Simulation summary

HSE run on trigonal NaCe2Br6 (space group P-31m, #162) finished: calculated VBM–CBM gap = 0.68 eV
HSE run on EuBi3O4Cl3 (space group I4mm) finished: calculated VBM–CBM gap = 0.00 eV
HSE run on tetragonal Ag2CuSiS4 (space group I-4, #82) finished: calculated VBM–CBM gap = 0.00 eV
HSE run on tetragonal Cs2PtF5 (space group P4/mmm, #123) finished: calculated VBM–CBM gap = 2.60 eV
HSE run on hexagonal barium gallate (space group P6322, #182) finished: calculated VBM–CBM gap = 4.81 eV
r²SCAN run on monoclinic Ca2InTaO6 (space group P21/c, #14) finished: calculated VBM–CBM gap = 4.61 eV
GW (G0W0 from r²SCAN) run on hexagonal diamond silicon finished: calculated VBM–CBM gap = 1.15 eV [measured: band gap 1.2 eV (4-layer polytype, optical transmission)]
HSE run on MnTaO4 (space group P-1) finished: calculated VBM–CBM gap = 2.75 eV
r²SCAN+rVV10 run on monoclinic YBiSe3 (space group P21/m, #11) finished: calculated VBM–CBM gap = 1.63 eV
HSE run on triclinic C16H24N6O22 (space group P-1, #2) finished: calculated VBM–CBM gap = 3.94 eV
HSE run on hexagonal ordered CaTe0.5S0.5 (space group P63/mmc, #194) finished: calculated VBM–CBM gap = 2.12 eV
HSE run on monoclinic BaHI2 (space group C2/m, #12) finished: calculated VBM–CBM gap = 4.59 eV
HSE run on HgGeBr2 (space group R3m) finished: calculated VBM–CBM gap = 2.01 eV
r²SCAN run on orthorhombic Y2Ni2Al (space group Immm, #71) finished: calculated VBM–CBM gap = 0.00 eV
r²SCAN+rVV10 run on triclinic C14H10N2O6V (space group P-1, #2) finished: calculated VBM–CBM gap = 1.73 eV
r²SCAN+U run on Cs4MoF7 (space group C2/m) finished: calculated VBM–CBM gap = 3.98 eV